Compound & Symmetry & measured & Theory & Result \\
\hline
MnNi2Al3 & P4/mmm & - & GGA-PBEsol & elastic stiffness constant C$_{13}$ 140.8 GPa; elastic stiffness constant C$_{33}$ 183.1 GPa; elastic stiffness constant C$_{44}$ 134.5 GPa; max. atomic spin moment m$_{s}$ 2.090 μB; Hill-averaged Poisson ratio 0.282; longitudinal sound speed in the polycrystalline material 6.830 km/s \\
Cd2 Se3 Zn1 & No. 44 & Cd2 Se3 Zn1 (alloy, P63mc): band gap 1.99 eV (295 K, photoluminescence) & HSE12 & calculated minimum direct band gap 1.955 eV \\